When V_O^{×} (2-fold site) in SrAl2B2O7 in R32 (supercell of 36 atoms) is calculated with DFT (PBEsol), the average outward displacement of the defect's nearest neighbors is -0.308 Å and the largest displacement of a host atom is 0.308 Å.
We ran DFT (PBE) on a neutral Cu interstitial in InAlN2 in P3m1 (36-atom cell) and found that its largest displacement of a host atom is 0.167 Å.
We ran SCAN on a (110)-oriented film of indium antimonide (film thickness ~9 Å) and found that its ionization potential is 4.70 eV.
When Ag_Li^{×} in NaLiAg2Cl4 in Pmm2 (32-atom cell, chemical potentials of the pure elements) is calculated with DFT (PBEsol), the formation energy is 2.79 eV.
When a 2D slab of 3R-tantalum disulfide in R3m (1-layer-thick film) is calculated with DFT-LDA, the electron work function is 6.15 eV. Experiment gives TaS2 (P63/mmc) a work function of 5.6 eV.
When a (111) film of SrF2 (about 10 Å thick, with Cl for the outermost F) is calculated with revPBE+D3(BJ), the ionization potential is 8.57 eV.
We ran DFT (PBEsol) on CsRbZrF6 in P3m1 and found that its polycrystalline shear wave velocity is 1.610 km/s and its Debye characteristic temperature from elastic data is 203.1 K.
We ran r2SCAN meta-GGA on the (10-10) surface of KAlMo2O8 in P-3m1 (4.9 Å film) and found that its calculated band gap E_g is 0.53 eV.
We ran DFT (PBEsol) on the (10-10) face of hcp copper (6.6 Å thick film) and found that its ⟨d_NN⟩ is 2.469 Å, its extent of the slab's atomic coordinates along the surface normal is 4.903 Å and its closest atom–atom distance is 2.457 Å.
We ran DFT (PBEsol) on a (010) film of RuTe2 (about 13 Å thick, with Se for the outermost Te) and found that its electron affinity χ is 4.67 eV.
When a 2D slab of 1T-hafnium disulfide (2 layers thick) is calculated with HSE06 hybrid DFT, the calculated band gap E_g is 1.94 eV. As measured, bulk HfS2 (1T layered, P-3m1) has a band gap of 2.0 eV.
When V_Ga^{×} (next to 4 Sb) in In2Ga2AsSb3 in P1 (supercell of 32 atoms) is calculated with r2SCAN meta-GGA (remark: doubtful: the moment doesn't fit the electron count, so bands are partly filled on this k-mesh), the total magnetic moment per cell is 0.500 μB and the largest local magnetic moment (spin contribution) is 0.157 μB.
We ran LAK on V_Mg^{×} (next to 3 In and 9 Mg) in Mg5In in P-62m (supercell of 36 atoms) and found that its DOS within ~0.4 eV of E_F is 0.347 states/eV per atom.
When V_Ge^{×} in Si2GeSn in Pmm2 (biaxially strained by -2.4% in the (001) plane (tetragonal {001}), cell of 32 atoms) is calculated with DFT (PBE), the average outward displacement of the defect's nearest neighbors is -0.324 Å and the largest displacement of a host atom is 0.492 Å.
We ran PET-OMAD-S (machine-learned potential) on Cu3Al in Pmmn and found that its average volume per atom is 12.0 Å³/atom.
When the (10-10) face of NiAs-type titanium monosulfide (11.1 Å thick film) is calculated with DFT (PBE), the electron work function is 3.71 eV.
We ran DFT (PBE) on a (001)-oriented film of PbBi (around 13 angstroms thick, outermost lead swapped out for cadmium) and found that its electron work function is 4.16 eV.
When Si_Al (site 1 of 2) in D022 vanadium trialuminide in I4/mmm (1-in-27 replacement) is calculated with DFT (PBE), the DOS within ~0.4 eV of E_F is 0.319 states/eV per atom.
When the (1 1 0) face of tetragonal tungsten disilicide in I4/mmm (20.4 Å thick film) is calculated with DFT (PBEsol), the electron work function is 4.36 eV. Experimentally, WSi2 (I4/mmm) has a work function of 4.62 eV.
We ran HSEsol on a sheet of BiSbSeTe2 in P21/m (2 layers) and found that its calculated band gap E_g is 0.82 eV.
We ran vdW-DF on V_Na^{×} in sodium hexafluorobismuthate in Fm-3m (32-atom cell, chemical potentials of the pure elements) (remark: doubtful: it includes the strain energy of another functional's geometry) and found that its formation energy is 7.50 eV.
We ran DFT (PBE) on the (10-10) face of TaW2N3 in P-62m (4.3 Å thick film) (remark: doubtful) and found that its DOS within ~0.2 eV of E_F is 0.863 states/eV per atom.
When ZrSiC2 in R3m is calculated with SCAN, the direction-averaged hole mass m_h (harmonic mean) is 0.774 mₑ.
When a neutral Te vacancy (site 2 of 3) in As2Sb2Se3Te3 in Cm (30-atom cell) is calculated with r²SCAN+rVV10, the calculated largest eigenvalue gap in the neighborhood of the Fermi level is 0.286 eV and the calculated energy gap between occupied and unoccupied states is 0.286 eV.